Calculated properties

We ran r2SCAN meta-GGA on sodium calcium antimonide (Na4CaSb2) (space group R-3m) and found that its volume is 28.5 Å³ per atom.
When cadmium tin arsenide (CdSn2As2) (space group R-3m) is calculated with DFT-LDA, the density of states within about 0.2 eV of the Fermi level is 0.275 states/eV per atom, the shear modulus (Hill average) is 27.74 GPa, the Young's modulus (Hill average) is 72.26 GPa, the elastic constant C11 is 111.0 GPa, the elastic constant C12 is 40.38 GPa and the elastic constant C13 is 40.32 GPa.
We ran HSE06 hybrid DFT on SrW2O6 (space group C2/m) (-1.5% biaxial strain in the (001) plane, other dimensions held) and found that its theoretical band gap is 2.53 eV.
When the Mg-Rh-Al compound Mg2RhAl3 (space group R-3m) is calculated with r2SCAN+SOC, the formation energy is -0.46 eV per atom.
When hafnium vanadium silicide (HfV2Si6) (space group C222) is calculated with optB88-vdW, the theoretical band gap is 0.00 eV.
When HfMoCo4 (space group F-43m) is calculated with optB88-vdW, the formation energy is -0.16 eV per atom.
We ran TPSS on ScBiO4 (space group P2/c) (remark: doubtful: it includes the strain energy of another functional's geometry) and found that its formation energy is -1.98 eV per atom.
We ran r2SCAN meta-GGA on Hf6ScInN2 (space group Amm2) and found that its volume is 18.2 Å³ per atom.
We ran vdW-DF3-opt2 on sodium magnesium aluminum sulfide (NaMg2AlS4) (space group I-42m) and found that its lowest optical phonon at the zone centre (negative if imaginary) is 107.8 cm⁻¹.
We ran SevenNet-0 (machine-learned potential) on K2Cd2OSe2 (space group C2/m) (-3% (010) biaxial strain) and found that its volume is 25.7 Å³ per atom.
We ran PET-OMat-S+D3(BJ) (machine-learned potential) on Li2YInSeS3 (space group Pm) and found that its volume is 19.4 Å³ per atom.
When Ga5B2As4Sb3 (space group R3m) is calculated with SevenNet-l3i5 (machine-learned potential) (remark: without LO-TO splitting), the highest zone-center phonon frequency is 583 cm⁻¹.
When Cs2Rb2KNa3S4 (space group Fmm2) is calculated with r2SCAN meta-GGA, the mean electron effective mass is 0.31 electron masses.
When chalcopyrite MgGeAs2 is calculated with HSE06 hybrid DFT, the theoretical smallest direct gap is 1.540 eV.
We ran rev-vdW-DF2 on the Hf-Zr-Zn compound HfZr3Zn2 (space group P4mm) (at the lattice parameters of HfZr3Au2) and found that its density of states within about 0.2 eV of the Fermi level is 1.049 states/eV per atom.
We ran DFT (PBEsol) on Ga3AlAs2Sb2 (space group P3m1) (-3% equibiaxial strain in (11-20), other strain components zero) and found that its mean distance to the nearest neighbour is 2.467 Å, its shortest distance from Sb to its first shell of neighbours is 2.539 Å and its longest distance from Sb to its first shell of neighbours is 2.591 Å.
We ran PET-MAD-S 1.6 (machine-learned potential) on RbBC (space group P6_3/mmc) and found that its lowest optical phonon at the zone centre (negative if imaginary) is 73.69 cm⁻¹.
We ran MACE-MPA-0 (machine-learned potential) on NbV2SiC4 (space group P3m1) and found that its lowest optical phonon at the zone centre (negative if imaginary) is 73.70 cm⁻¹.
We ran PET-OMat-S (machine-learned potential) on Sc2CoIn (space group P4/mmm) (-0.5% biaxial strain in the (100) plane) and found that its lowest optical phonon at the zone centre (negative if imaginary) is 106.1 cm⁻¹.
We ran r2SCAN meta-GGA on sodium silver fluoride (NaAgF6) (space group R-3) and found that its formation energy is -1.44 eV per atom.
We ran AM05 on Ba2ZrSnO6 (space group Fm-3m) (at 4.5 GPa) and found that its theoretical band gap is 4.41 eV. Experiment gives BaZr0.5Sn0.5O3 (alloy, Pm-3m) at ambient pressure a band gap of 4.2 eV (UV-vis diffuse reflectance at room temperature).
We ran DFT (PBEsol) on lanthanum tin germanide (La4SnGe3) (space group Cm) (-1% (010) biaxial strain) and found that its density of states within about 0.2 eV of the Fermi level is 0.887 states/eV per atom, its energy relative to the unstrained cell is 2.545 meV/atom and its mean in-plane stress, positive in tension is -1.409 GPa.
We ran DFT (PBEsol) on K2HfCl4Br2 (space group I4/m) and found that its elastic constant C33 is 21.70 GPa, its elastic constant C44 is 6.27 GPa, its Poisson's ratio (Hill average) is 0.279, its longitudinal speed of sound in a polycrystal is 2.287 km/s, its transverse speed of sound in a polycrystal is 1.267 km/s and its elastic Debye temperature is 136.4 K.
When the Ru-In-Sn compound Ru2InSn (space group P4/mmm) is calculated with DFT (PBEsol) (remark: doubtful), the mean Fermi velocity is 4.725 10⁵ m/s.